1. InB2N2P (space group P3m1): r2SCAN average volume per atom 11.1 A^3/atom
2. antiperovskite La3AlN: r2SCAN electron-phonon resistivity at 300 K 41.1 μΩ-cm
3. lanthanum oxychloride (space group P4/nmm): PBEsol lattice parameter along the a axis 4.071 Å, c 6.839 Å, ρ 5.578 g/cm³, average distance from each atom to its closest neighbor 2.612 Å, shortest Cl–neighbor distance in the first coordination shell 3.104 Å, largest Cl–ligand distance in the first coordination shell 3.386 Å; vs experiment: a = 4.11, c = 6.86 Å (PbFCl type), density = 5.41 g/cm³
4. Zr2NbCN2 (space group P3m1): PET-OMAD-S (machine-learned potential) ΔEf -1.49 eV/atom
5. clausthalite (lead selenide), biaxial ε∥ = -1%, (111) plane: GFN1-xTB (tight binding) average volume per atom 25.8 A^3/atom; vs experiment: unstrained PbSe (Fm-3m): volume = 28.71 Å³/atom (diffraction)
6. Mo-Cu-Al compound MoCu2Al (space group F-43m): PBEsol ρ 7.836 g/cm³, average distance from each atom to its closest neighbor 2.582 Å, lattice parameter along the a axis 5.962 Å, ⟨d⟩ from the Mo site to its 8 NNs 2.582 Å
7. CaCu5-type SrCu5: PBEsol average volume per atom 15.4 A^3/atom; vs experiment: volume = 16.21 Å³/atom (diffraction)
8. ordered HgTe0.25Se0.75 (space group P-43m): PBEsol G_Hill 13.67 GPa, VRH-averaged elastic modulus E 37.49 GPa, ω_max(Γ) of the simulation cell 162.3 cm^-1, mixing energy relative to HgTe and HgSe in the F-43m structure 8.004 meV atom⁻¹, Poisson's ratio from the Hill-averaged bulk and shear moduli 0.371, vL (polycrystal) 2.894 km/s
9. beta′-TiNi2Al: r2SCAN ΔEf -0.64 eV/atom
10. NaCl-type lanthanum phosphide, uniaxial [001] strain of -0.75%: r2SCAN average volume per atom 27.8 A^3/atom; vs experiment: unstrained LaP (Fm-3m): volume = 27.34 Å³/atom (diffraction)
11. Ni-Ag-Ir compound NiAgIr2 (space group P4/mmm): r2SCAN bulk modulus B0 247 GPa
12. zinc-blende AlAs (space group F-43m), at 6 GPa: HSE06 calculated lowest direct bandgap 3.443 eV; vs experiment: AlAs (zincblende, F-43m) at ambient pressure: smallest direct gap = 3.02 eV (300 K, earlier measurement quoted from literature)